Simulation summary

ScPtSb (space group #216), lattice fixed to that of ScNiSb
functional: PBEsol
calculated band gap Eg: 0.8 eV

ordered CsAl0.5Ga0.5S2 (space group #5), +1.2% equibiaxial strain in (001)
functional: MS2
calculated band gap Eg: 3.7 eV

Pb2ZrTiO6 (space group Pmm2), +0.5% biaxial strain in the (001) plane
functional: PBE
calculated band gap Eg: 2.3 eV

Mg3GeO4 (space group #8)
functional: HSE06@PBE
calculated band gap Eg: 3.0 eV

SrGaNO2 (space group P4/mmm)
functional: r2SCAN
calculated band gap Eg: 0.0 eV

MnPtTe2 (space group Pmma)
functional: HSE06
calculated band gap Eg: 0.0 eV

ordered Si0.5Ge1.5N2O (space group #1), uniaxial strain ∥ [010]: +1.6%, transverse dimensions constant
functional: PBE
calculated band gap Eg: 2.9 eV

WMoTe4, sheet, -0.8% biaxial strain in its plane
functional: HSE06@PBE
calculated band gap Eg: 1.6 eV

NbSiC2 (space group #156), ε_[1-100] = -0.75%, uniaxial
functional: AM05
calculated band gap Eg: 0.0 eV

lead dichloride, 2D sheet
functional: HSE06@PBE
calculated band gap Eg: 4.0 eV

Ru3Pt (space group #221)
functional: rSCAN
calculated band gap Eg: 0.0 eV

chalcopyrite ZnGeAs2 (space group I-42d)
functional: LDA
calculated band gap Eg: 0.3 eV
experimental value: band gap = 1.15 eV (chalcopyrite, at Γ)

ordered Hf0.25Zr0.75S2 (space group #25)
functional: PBE
calculated band gap Eg: 0.9 eV

ordered ZrIn1.5Al1.5 (space group #115), ε_[001] = -1.5%, uniaxial
functional: PBE
calculated band gap Eg: 0.0 eV

ordered Mg0.75Zn0.25O (space group #166), ε_[11-20] = +0.5%, uniaxial
functional: PBE
calculated band gap Eg: 3.1 eV

γ-indium(II) selenide (space group #160)
functional: PBEsol+D3
calculated band gap Eg: 0.3 eV
experimental value: band gap = 1.26 eV (300 K, Photoluminescence)

ordered GeS0.5Se0.5 (space group #12)
functional: PW91
remark: doubtful: the gap is so narrow that the bands may be crossed or inverted
calculated band gap Eg: 0.1 eV
experimental value: GeS0.5Se0.5 (alloy, Pnma): band gap = 1.38 eV (polarised absorption and photoreflectance)

HfSn3O8 (space group #121)
functional: HSE06
calculated band gap Eg: 3.4 eV

2H-tin(IV) sulfide (space group #164)
functional: HSE06
calculated band gap Eg: 2.1 eV
experimental value: band gap = 2.48 eV (2H polytype, hexagonal layered, single crystal, 0 K, FTIR optical absorption)

ZrWO5 (space group #107), at 20 gigapascals
functional: vdW-DF-cx
calculated band gap Eg: 1.5 eV

Sc2ZnSiO6 (space group #187)
functional: LDA
calculated band gap Eg: 0.7 eV

calcium subnitride (space group #166)
functional: rev-vdW-DF2
calculated band gap Eg: 0.0 eV

ordered YSc1.5AlIn0.5N4 (space group #25)
functional: HSE06+D3(BJ)-ATM
calculated band gap Eg: 1.7 eV

YbC6 (space group #194)
functional: PBEsol
calculated band gap Eg: 0.0 eV
experimental value: band gap = 0 eV (a metal, no gap)